Computed values

With r²SCAN, we obtain for In2 N4 Si1 Zn1 (space group #7) a volume per atom of 13.2 A^3/atom.

With r2SCAN+rVV10, we obtain for GeTeSe (space group Pbcn) a volume per atom of 30.7 A^3/atom.

Calculations on ordered Hf0.5Ti0.5O2 (space group #109) (non-spin-polarized) with r²SCAN yield a volume per atom of 11.5 A^3/atom.

With r2SCAN+rVV10, we obtain for Mg1 Rh3 Sb4 (space group #164) (non-spin-polarized) a volume per atom of 20.3 A^3/atom.

Calculations on Mn1 Pd3 (space group #194) with revTPSS yield a volume per atom of 14.5 A^3/atom. As measured, Mn1 Pd3 (I4/mmm) has a volume of 14.83 Å³/atom (diffraction).

With r²SCAN, we obtain for B2 Co13 Pd4 (space group #65) a volume per atom of 11.5 A^3/atom.

Calculations on Nb1 O6 Ru1 Sr2 (space group #14) with r²SCAN yield a volume per atom of 12.6 A^3/atom.

With r2SCAN+rVV10, we obtain for P5 Pd3 Ru1 (space group #15) (non-spin-polarized) a volume per atom of 15.8 A^3/atom.

With r²SCAN, we obtain for In1 O5 Rh1 Ti1 (space group #14) a volume per atom of 11.2 A^3/atom.

Calculations on Fe1 In2 Mn1 O6 (space group #157) with r2SCAN+U yield a volume per atom of 11.7 A^3/atom.

Calculations on MnTi2GeO6 (space group P-3) with r2SCAN+U yield a volume per atom of 12.8 A^3/atom.

Calculations on Li3 O4 Ru1 (space group #13) with r²SCAN yield a volume per atom of 8.9 A^3/atom. Experiment gives Li3 O4 Ru1 (P2/c) a volume of 8.96 Å³/atom (293 K, diffraction).

With r²SCAN, we obtain for Os1 Re2 Zn1 Zr2 (space group #63) a volume per atom of 16.9 A^3/atom.

Calculations on Ag2Zn2SiO5 (space group P-1) with r²SCAN yield a volume per atom of 14.0 A^3/atom.

Calculations on Be2 Ge1 N2 O1 (space group #36) with r²SCAN yield a volume per atom of 8.5 A^3/atom.

With PBEsol, we obtain for Cu1 Ni4 (space group #166) a volume per atom of 10.5 A^3/atom.